Zr-site Ti in cubic zirconium(III) nitride (substituted fraction x = 1/16) was studied in DFT-PBEsol, where its substitutional energy equals 0.4 eV.
N substituting for O (site 5 of 5) in SiO2 (C2) (4.17% N) was studied in SCAN, where its net spin magnetic moment per cell equals 1 μB and its highest spin moment of any atom equals 0.594 μB.
Within DFT-PBE, Sn substituting for Si in Co2CrSi (Fm-3m) (1 in 8) (remark: doubtful: the average over energy may be far from the value at the Fermi level itself, and can even change the other way) is found to have a spin polarization around the Fermi energy of 78.18 %.
Mg-site Sb (next to 2 P and 2 Se) in Mg₄P₂Se (P4/mmm) (substituted fraction x = 1/16) was studied in DFT-PBE, where its lattice constant a equals 5.396 angstrom, its unit-cell edge length c equals 5.280 angstrom, its avg. dopant–NN distance (4 neighbors) equals 2.784 angstrom and its relative change in volume per atom equals 1.194 %.
Within DFT-PBEsol, the (110) surface plane of B2 MgAu (t_film = 11.5 Å) is found to have a surface energy γ of 1.0 J/m^2.
A sheet of MnPtSe2S2 was studied in DFT-PBE, where its conduction band minimum below the vacuum level equals 5.2 eV.
The (11-20) surface plane of Al₂NP (R3m) (t_film = 5.2 Å) was studied in DFT-HSE06, where its theoretical Eg (direct) equals 1.695 eV.
Within DFT (LDA), the (100) surface plane of Cu2Sb-type manganese aluminum germanide (t_film = 9.6 Å) is found to have a DOS within ~0.2 eV of EF of 0.557 states/eV per atom, a spin polarization around the Fermi energy of -11.96 % and a highest spin moment of any atom of 3.013 μB.
Within DFT-PBEsol, a (100) thin film of iridium(IV) oxide (approximately 9 Å thick) is found to have a theoretical E_gap of 0.0 eV.
Cd₄P₆ICl (C2) was studied in revPBE (remark: doubtful: it includes the strain energy of another functional's geometry), where its formation energy referenced to the C2/c phases of Cd₂P₃Cl and Cd₂P₃I equals 2.340 meV per atom.
Within TPSS, a neutral B monovacancy (site 1 of 2) in AlB₃N₄ (Amm2) (48 atoms/cell) is found to have a net spin magnetic moment per cell of 3 μB and a highest spin moment of any atom of 0.493 μB.
Within vdW-DF-cx, a neutral Li interstitial in CdCl2-type nickelous iodide (24 atoms/cell) is found to have a theoretical occupied-unoccupied gap of 0.000 eV.
The (311) surface of Mg (Fm-3m) (6.8 Å film) was studied in DFT-PBEsol, where its surface energy γ equals 0.8 J/m^2. In experiments on Mg (P63/mmc), the mean surface energy is 0.79 J/m².
A neutral N monovacancy (site 1 of 2) in beta-trisilicon tetranitride (P6₃/m) (28 atoms/cell) was studied in DFT-PBE, where its highest spin moment of any atom equals 0.051 μB.
Within rVV10, a 2D slab of tetragonal bismuth(III) oxybromide (N = 3 layers) is found to have a conduction band minimum below the vacuum level of 5.2 eV.
Within DFT-r2SCAN, the (100) surface plane of GaAl₄Sb₅ (Imm2) (t_film = 4.4 Å) is found to have a conduction band minimum below the vacuum level of 3.7 eV.
Within DFT-PBEsol, a 2D slab of In₅GaSe₆ is found to have a mean 2D Young's modulus of 52.73 N/m.
Within DFT-r2SCAN, I-site Se (4-fold site) in Fe2P-type barium diiodide (16.7% Se doping) is found to have a theoretical maximum bandgap in the neighbourhood of the Fermi energy of 1.981 eV and a theoretical occupied-unoccupied gap of 0.902 eV.
Within DFT-PBEsol, a neutral O monovacancy (site 3 of 6) in HgZnSeSO₈ (Pm) (24 atoms per supercell, pure elements as reference) is found to have an energy of formation of 2.5 eV.
Within DFT-HSE06, Nb substituting for Zr in cubic CaZrO3 (Pm-3m) (12.5% Nb) (remark: doubtful) is found to have a net spin magnetic moment per cell of 0.500 μB and a highest spin moment of any atom of 0.277 μB.
Within DFT-r2SCAN, Th₂CoAu₃ (P-6m2) is found to have a mean atomic volume of 22 Å^3/atom.
Cd-site Hg (site 2 of 2) in MgCd₂S₃ (P6₃mc) (substituted fraction x = 1/12) was studied in DFT-r2SCAN, where its theoretical maximum bandgap in the neighbourhood of the Fermi energy equals 1.920 eV and its theoretical occupied-unoccupied gap equals 1.920 eV.
N-phase sodium metaniobate was studied in DFT-PBEsol, where its incompressibility equals 117 GPa. In experiments on NaNbO3 (Pbcm), the bulk modulus is 157.5 GPa (298 K).
Within DFT-PBEsol, the (101) surface plane of C16 Al₂Cu (t_film = 3.7 Å) is found to have a surface energy γ of 1.3 J/m^2.
Within DFT-r2SCAN, a neutral Au monovacancy (next to 12 Au) in CuAu₇ (Fm-3m) (32 atoms/cell) is found to have an average outward breathing displacement of the defect's nearest neighbours of -0.065 angstrom and a displacement d_max of the most displaced host atom of 0.065 angstrom.
A 2D slab of BiSbTe₃ (R3m) (N = 2 layers) was studied in PBE+rVV10L (remark: doubtful), where its ionization potential (IP) equals 4.9 eV.
Within DFT-PBE, chalcostibite copper antimony disulphide (Pnma) is found to have a lattice constant a of 6.134 angstrom, a lattice parameter b of 3.835 angstrom and a unit-cell edge length c of 14.49 angstrom. Experiment gives it a = 6.016, b = 3.797, c = 14.499 Å (diffraction, on the paper's own axes).
Within DFT-PBE, the (110) surface plane of K₂NaCl₃ (I4/mmm) (t_film = 6.2 Å) is found to have a mean nearest-neighbour (NN) spacing of 2.902 angstrom, a height difference between the highest and lowest nuclei in the film of 3.193 angstrom and a minimum nearest-neighbour distance of 2.730 angstrom.
Within revTPSS, K₂BiNbO₆ (Fm-3m) (remark: doubtful) is found to have a direction-averaged hole mass mh (harmonic mean) of 1.438 m₀.
Zr-site Bi in rutile-type zirconium(IV) oxide (substituted fraction x = 1/8) was studied in PET-OMat-S (machine-learned potential), where its substitutional energy equals 7.8 eV.
Within DFT-r2SCAN, Ti3HfCN3 (R3m) (under +4.5% of biaxial strain in the (0001) plane) is found to have a DOS within ~0.4 eV of EF of 0.373 states/eV per atom.
The (111) surface plane of titanium (Fm-3m) (t_film = 19.0 Å) was studied in CHGNet 0.3.0 (machine-learned potential), where its surface energy γ equals 0.6 J/m^2. Measurements on Ti (P63/mmc) find a mean surface energy of 1.7 J/m².